compound, space group, system, observed, theory, remark, result
ordered Na0.5Li0.5S, "P-6m2, no. 187", -, -, HSE06 hybrid DFT, -, theoretical minimum direct energy gap 2.704 eV
hcp Ag, P63/mmc, +2% biaxial strain in the (11-20) plane, -, HSEsol, -, lowest optical phonon frequency at Γ (imaginary shown as negative) 63.11 cm-1
YFe2GeSi, "I4mm, no. 107", "under biaxial strain of +1.5% in the (001) plane, other dimensions fixed", -, HSE06 hybrid DFT, doubtful, lowest optical phonon frequency at Γ (imaginary shown as negative) 137.9 cm-1
Ni3ZnC, Pm-3m, +0.8% biaxial strain in the (001) plane, -, HSE06 hybrid DFT, without LO-TO splitting, highest phonon wavenumber at q = 0 (without LO–TO splitting) 576 cm-1
AlB2-type scandium diboride, "P6/mmm, no. 191", [0001] axis strained uniaxially by +3%, -, HSE06 hybrid DFT, -, lowest optical phonon frequency at Γ (imaginary shown as negative) 392.1 cm-1
cadmium thioindate, "P-42m, no. 111", -, "CdIn2S4 (Fd-3m): smallest direct gap = 2.47 eV (300 K, photovoltaic effect)", HSE06 hybrid DFT, -, theoretical minimum direct energy gap 2.463 eV
K2CaTe2, "Ibam, no. 72", -, -, r2SCAN meta-GGA, -, lowest optical phonon frequency at Γ (imaginary shown as negative) 28.34 cm-1; direction-averaged optical dielectric constant 3.646; static refractive index n(0) averaged over directions 1.909
Mg2Ta2O7, Fd-3m, -, -, SevenNet-l3i5 (machine-learned potential), -, formation enthalpy -2.7 eV per atom
MnNiO2, "Cmmm, no. 65", pressure: 12 GPa, -, r2SCAN meta-GGA, -, lowest optical phonon frequency at Γ (imaginary shown as negative) 132.0 cm-1
α-stannous sulfide, "Pnma, no. 62", [001] axis strained uniaxially by -1%, -, r2SCAN meta-GGA, without LO-TO splitting, highest phonon wavenumber at q = 0 (without LO–TO splitting) 295 cm-1
MgWF6, "Fm-3m, no. 225", -, -, r2SCAN meta-GGA, -, formation enthalpy -2.9 eV per atom
Sc2SeTe2, "R-3m, no. 166", +2.25% [1-100]/[11-20] shear strain, -, rVV10, -, lowest optical phonon frequency at Γ (imaginary shown as negative) 49.77 cm-1
In2GaNSb2, "P-4m2, no. 115", -, -, r2SCAN meta-GGA, -, formation enthalpy 0.1 eV per atom
BaAu2BAs, "I4mm, no. 107", -, -, r2SCAN+D3(BJ), -, electronic DOS in a window of about ±0.2 eV centered on the Fermi energy 0.281 states/eV per atom
Mg2Cd5Se7, "R3m, no. 160", -, -, HSE06 hybrid DFT, -, formation enthalpy -0.9 eV per atom
hexagonal InFeO3, -, pressure: 3 GPa, -, optPBE-vdW, not the ground state, net magnetization 0.5 μB per atom
CuGaI4, "I-4, no. 82", pressure: 1.5 GPa, -, DFT (PBEsol), -, lowest optical phonon frequency at Γ (imaginary shown as negative) 46.48 cm-1
CdGdPtGe2, "F222, no. 22", -, -, DFT (PBEsol), -, electronic DOS in a window of about ±0.4 eV centered on the Fermi energy 0.686 states/eV per atom; spin polarisation of the electronic states near the Fermi level -65.17 %; maximum spin magnetic moment on a single atom 6.965 μB
mercury monoxide, "P3221, no. 154", "under biaxial strain of +4.5% in the (11-20) plane, other dimensions fixed", -, BLYP+D3, without LO-TO splitting, highest phonon wavenumber at q = 0 (without LO–TO splitting) 514 cm-1
BaCa3H4N4, "I4mm, no. 107", -, -, DFT (PBEsol), -, orientationally averaged effective hole mass (harmonic average) 0.982 m_e; frequency of the highest optical mode at Γ in the computed cell 3425 cm-1
Mg2Co3Ga, "R-3m, no. 166", -, -, SevenNet-l3i5 (machine-learned potential), -, lowest optical phonon frequency at Γ (imaginary shown as negative) 99.49 cm-1
dititanium carbide, "P-31m, no. 162", -, -, PBEsol+DMFT, -, largest paramagnetic-state d-shell local moment at long times 0.154 μB; max. d-shell μ_inst 1.578 μB; QP mass enhancement 1.181
V4C2PS, "P-6m2, no. 187", -, -, r2SCAN+SOC, -, electronic DOS in a window of about ±0.2 eV centered on the Fermi energy 0.544 states/eV per atom
B8 aluminium arsenide, -, "under biaxial strain of +2.4% in the (0001) plane, other dimensions fixed", "unstrained AlAs (zinc blende, F-43m): highest zone-centre phonon = 363 cm⁻¹ (Raman)", PET-MAD-S 1.6 (machine-learned potential), without LO-TO splitting, highest phonon wavenumber at q = 0 (without LO–TO splitting) 376 cm-1